Simulation summary

Compound; Symmetry; Functional; Result; measured
CoCu6O8; Fm-3m, cubic; DFT (r2SCAN); cell volume per atom 12.1 Å^3/atom; -
Cl6CrMn; C2, monoclinic; r2SCAN+U; cell volume per atom 24.2 Å^3/atom; -
Fe2O(PO4); I41md; r2SCAN+U; "largest altermagnetic band splitting 0.56 eV; average altermagnetic (AM) splitting of opposite-spin bands 0.206 eV; E(lowest non-altermagnetic order) − E(lowest altermagnetic order) 25.7 meV per magnetic atom"; -
Br2GeH2; C2/c, monoclinic; r2SCAN+D4; magnetization M 0.00 μB/atom; -
fluorite-type NiSi2; -; DFT (r2SCAN); cell volume per atom 13.0 Å^3/atom; volume = 13.17 Å³/atom (diffraction)
C2F3KO3; Cm, monoclinic; PBE0; magnetization M 0.00 μB/atom; -
Ag3O4Sr; Pm-3n, cubic; DFT (r2SCAN); cell volume per atom 13.9 Å^3/atom; -
half-Heusler HoPdSb; -; DFT (r2SCAN); cell volume per atom 23.3 Å^3/atom; -